Compound & Symmetry & Case & measured & Theory & Net magnetic moment [μB/atom] \\
\hline
FeVCrO4 & Imma & - & - & r2SCAN & 0.13 \\
Lu-V-In compound LuVIn & No. 42 & - & - & revPBE & 0.00 \\
Na3CrF6 & P21/c & - & - & PBE+U & 0.30 \\
tin vanadium molybdenum selenide SnVMoSe₆ & No. 156 & - & - & LDA & 0.11 \\
chromium manganese tin oxide CrMnSnO₆ & No. 102 & - & - & PBE+U & 0.56 \\
fct iron platinum & - & +0.5% (001) biaxial strain & unstrained FePt (P4/mmm): net moment 1.7 μB/atom & LDA & 1.54 \\
BaSrRu2O6 & Imm2 & +2% biaxial strain in the (001) plane & - & WC & 0.33 \\
VCuCl₂F & No. 10 & - & - & PBEsol & 0.00 \\